Simulation summary

When intermetallic NbV₂Al (No. 139) is calculated with HSE03, the calculated VBM–CBM gap is 0.00 eV.
When Cu₂ZnSnS₃Se (No. 1) (+2% uniaxial deformation along [010]) is calculated with r²SCAN+SOC, the calculated VBM–CBM gap is 0.35 eV.
We ran WC on Ba₄Se₃Te (No. 139) (-0.5% uniaxial deformation along [110]) and found that its calculated VBM–CBM gap is 1.61 eV.
When ZrTe3 (P21/m) is calculated with r²SCAN+D3(BJ), the calculated VBM–CBM gap is 0.00 eV. As measured, ZrTe3 (P21/m) has a band gap of 0 eV (monoclinic, a metal, no gap).
We ran TASK on LiScAuGa (F-43m) (on the lattice of LiScAuAl) and found that its calculated VBM–CBM gap is 0.73 eV.
When half-Heusler ZrPdSn (biaxially strained by +2% in the (111) plane, cell otherwise fixed) is calculated with evGW@r²SCAN, the calculated VBM–CBM gap is 0.70 eV.
We ran hybrid DFT (HSE06) on CsRbSn₂O₃ (cesium rubidium tin oxide) (No. 5) and found that its calculated VBM–CBM gap is 2.18 eV.
When MgZnSe₂ (magnesium zinc selenide) (No. 31) is calculated with HSE12s, the calculated VBM–CBM gap is 3.03 eV.
When Ba2GeSe4 (Ama2) (-2.4% biaxial strain in the (001) plane, other dimensions held) is calculated with hybrid DFT (HSE06), the calculated VBM–CBM gap is 2.67 eV.
We ran hybrid DFT (HSE06) on Cd₅OS₄ (No. 119) and found that its calculated VBM–CBM gap is 1.76 eV.
We ran OFR2 on WMo₃Se₄Te₄ (No. 156) ([11̄00], [112̄0] shear strain component = +1.12%) and found that its calculated VBM–CBM gap is 0.47 eV.
We ran hybrid DFT (HSE06) on LiO (lithium peroxide) (No. 136) (under biaxial strain of -3% in the (001) plane) and found that its calculated VBM–CBM gap is 5.54 eV. As measured, unstrained LiO (P63/mmc) has an optical gap of 3.0 eV (powder, 295 K, UV/Vis diffuse reflectance).